compound, symmetry, theory, volume [A^3/atom], expt.
AgHf(BO3)2, C2/c, r2SCAN meta-GGA, 11, -
Ca3Pt6SiB2, R-3m, r2SCAN meta-GGA, 16, -
Li2CoCO7S, No. 11, r²SCAN+U, 11, -
PbAt4O12, No. 2, r2SCAN meta-GGA, 16, -
CdPSe2S, No. 12, r²SCAN+rVV10, 24, -
BaAuSe2O6, No. 15, r2SCAN meta-GGA, 18, -
Ti-Cu-Sn compound Ti5CuSn3, No. 193, r2SCAN meta-GGA, 18, -
weberite-type AlZnNa2F7, -, r2SCAN meta-GGA, 12, volume = 11.93 Å³/atom (diffraction)
Cs2NaWCl6, Fm-3m, r²SCAN+U+rVV10, 28, -
Hf-Mn-Ir compound HfMnIr2, No. 123, r2SCAN meta-GGA, 16, -
Mg-Zr-Rh compound MgZrRh2, No. 123, r2SCAN meta-GGA, 16, -
sodium plutonium chloride NaPu2Cl8, No. 12, r²SCAN+rVV10, 28, -
potassium palladium aluminum fluoride KPdAlF6, No. 149, r2SCAN meta-GGA, 15, -
zinc manganese nitride ZnMn3N2, No. 194, r2SCAN meta-GGA, 11, -
calcium iridium tin silicide Ca2Ir5SnSi2, No. 127, r2SCAN meta-GGA, 17, -
Y2Rh2Si3, Cmcm, r2SCAN meta-GGA, 18, -
CsTlNpF6, P312, r²SCAN+U, 25, -
strontium magnesium tin germanide Sr2Mg4SnGe3, No. 115, r2SCAN meta-GGA, 24, -
BaCeBS4, P21/m, r2SCAN meta-GGA, 23, -
Sr-Pd-In compound Sr2Pd2In3, No. 12, r2SCAN meta-GGA, 25, -
Sr-Pt-Zn compound SrPtZn, No. 129, r2SCAN meta-GGA, 23, -
trigonal Mn2Sb2O7, -, r²SCAN+U, 12, volume = 11.81 Å³/atom (diffraction)
Rh2PtSb, P4/mmm, r2SCAN meta-GGA, 16, -
Ta-Pt-Zn compound TaPtZn, No. 189, r2SCAN meta-GGA, 15, -
NiClF2, No. 166, r²SCAN+U+rVV10, 16, -
rubidium tungsten bromide Rb2WBr6, No. 12, r²SCAN+U+rVV10, 32, Rb2WBr6 (Fm-3m): volume = 32.06 Å³/atom (diffraction)
Ta-Mn-Co-Al compound TaMnCoAl, No. 216, r2SCAN meta-GGA, 13, -
tantalum carbide Ta3C2, No. 164, r2SCAN meta-GGA, 13, -
Ba4Lu6O13, Iba2, r2SCAN meta-GGA, 17, -
Ta-Fe-Os-Ga compound TaFeOsGa, No. 216, r2SCAN meta-GGA, 14, -
CrAgP2O7, No. 14, r²SCAN+U, 12, -
MoRhPt, I4mm, r2SCAN meta-GGA, 15, -